| compound | symmetry | system | theory | volume [Å³ per atom] | experiment |
|---|---|---|---|---|---|
| Ga$_3$P$_2$As | I$\bar{4}$m2 | - | GFN1-xTB (tight binding) | 22.9 | - |
| MnFe2Ni3 | Pmmm | - | MACE-MPA-0 (machine-learned potential) | 11.5 | - |
| ZrGeO4 | P-4m2 | at 6 GPa | MACE-MPA-0 (machine-learned potential) | 10.7 | ZrGeO4 (I41/a) at ambient pressure: volume 10.41 Å³/atom (diffraction) |
| Bi$_6$TeSe$_5$ | P3m1 | biaxial ε$_∥$ = +2%, (0001) plane | PET-OMat-S+D3(BJ) (machine-learned potential) | 30.3 | - |
| Pb$_2$SeTe | P$\bar{4}$m2 | - | PET-OMAD-S (machine-learned potential) | 42.3 | - |
| Sc$_2$GaAlN$_4$ | R3m | - | DFT-PBE | 10.3 | - |
| RbKCl$_2$ | P4/mmm | - | PW91 | 35.4 | - |
| La2Ag2Ti3O10 | I4/mmm | at 2.5 GPa | PET-OMat-S (machine-learned potential) | 12.6 | La2Ag2Ti3O10 (I4/mmm) at ambient pressure: volume 12.43 Å³/atom (diffraction) |